First-principles data

ReTe2 (P63/mmc) by rev-vdW-DF2 → enthalpy of formation 0.2 eV/atom
V4Cr (R-3m) by PBEsol → enthalpy of formation 0.0 eV/atom
PtIrCaGe₂ (P4/nmm) by HSE12s → density of states within about 0.4 eV of the Fermi energy 0.288 states/eV per atom
Y2RuZnC (P4/mmm) by LDA → density of states within about 0.4 eV of the Fermi energy 0.401 states/eV per atom
PtAg₃ (Pm-3m) by HSE06 (remark: doubtful) → density of states within about 0.4 eV of the Fermi energy 0.227 states/eV per atom
InNi₄Y (F-43m) by PET-OMat-S (machine-learned potential) → G_VRH 56.18 GPa, Hill-averaged Young's modulus 147.4 GPa, elastic stiffness coefficient c11 186.6 GPa, elastic stiffness coefficient c12 102.0 GPa, elastic stiffness coefficient c44 67.94 GPa, ν_VRH 0.311
WB2 (R-3m) by r2SCAN+SOC → enthalpy of formation -0.3 eV/atom
tetragonal perovskite TiBaO₃ by mBEEF → mean atomic volume 13 A^3/atom [lab value: volume 12.86 Å³/atom (diffraction)]